When an arsenopyrite-type FeAsTe(010) slab (12.1 Å film) is calculated with hybrid DFT (HSE06), the calculated E_gap is 1.38 eV.
We ran hybrid DFT (HSE06) on a ScPbIO₆(11-20) slab (P312) (5.4 Å film) and found that its calculated E_gap is 3.49 eV.
When the (110) surface of Ti2CoCu (P4mm) (8.6 Å film) is calculated with DFT (r2SCAN) (remark: doubtful), the calculated E_gap is 0.00 eV.
In the lab, Ca3SiO (Pnma) shows a band gap of 0.87 eV (powder, diffuse reflectance). We ran r2SCAN+rVV10 on orthorhombic antiperovskite Ca₃SiO (Pnma) and found that its calculated E_gap is 0.37 eV.
When a WRu₂Al(110) slab (P4/mmm) (8.4 Å film) is calculated with r2SCAN+rVV10, the calculated E_gap is 0.00 eV.
When monoclinic indium orthotantalate is calculated with evGW0@r2SCAN, the calculated E_gap is 5.62 eV.
We ran HSEsol on K3RbCd2Cl4Br4 (Amm2) and found that its calculated E_gap is 3.93 eV.
When a sheet of MnCo2Se6 (C2/m) (1 layer) is calculated with PBEsol+DMFT, the calculated E_gap is 0.00 eV.
When Cd2SeTe (I-42d) is calculated with hybrid DFT (HSE06), the calculated E_gap is 1.42 eV.
When MoCo3Si4 (R3) is calculated with rMS-RPBEl, the calculated E_gap is 0.00 eV.
When an In₃PSb₂(010) slab (Cm) (13.4 Å film) is calculated with hybrid DFT (HSE06), the calculated E_gap is 1.10 eV.
When BaCdPCl (R3m) is calculated with r2SCAN+D3(BJ), the calculated E_gap is 1.66 eV.
When the (010) surface of ScBi2S4Cl (C2/m) (3.9 Å film) is calculated with hybrid DFT (HSE06), the calculated E_gap is 3.26 eV.
We ran mBEEF on the (001) surface of ZrVGe (I4/mmm) (14.4 Å film) and found that its calculated E_gap is 0.00 eV.
We ran hybrid DFT (HSE06) on the (11-20) surface of YIr2O6 (P-31m) (7.8 Å film) (remark: not the ground state; doubtful: the cells may differ in a second way, such as a distortion that only some of them made, so their differences needn't come from the stated change) and found that its calculated E_gap is 0.00 eV.
We ran DFT (r2SCAN) on a VMo₂(001) slab (C2/m) (13.1 Å film) and found that its calculated E_gap is 0.00 eV.
We ran HSE03 on ordered Sc₄Sn₀.₅Ge₁.₅N (Amm2) and found that its calculated E_gap is 0.00 eV.
We ran DFT (r2SCAN) on a CaAg₂In(10-10) slab (P6₃/mmc) (8.2 Å film) and found that its calculated E_gap is 0.00 eV.
We ran HISS+SOC on BiAlO₃ (Pcca) and found that its calculated E_gap is 3.87 eV.
We ran HISS on LiTaIrAl (F-43m) and found that its calculated E_gap is 1.35 eV.
When a Mg₄Ag₅Sn(110) slab (P4/mmm) (4.8 Å film) is calculated with hybrid DFT (HSE06), the calculated E_gap is 0.00 eV.
We ran DFT (r2SCAN) on a SrRuP(100) slab (P4/nmm) (8.0 Å film) and found that its calculated E_gap is 0.00 eV.
When ordered Zr₀.₇₅Ti₀.₂₅Te₃ (Cm) is calculated with HSEsol, the calculated E_gap is 0.00 eV.
We ran hybrid DFT (HSE06) on ThRuSi₃ (I4mm) and found that its calculated E_gap is 0.00 eV.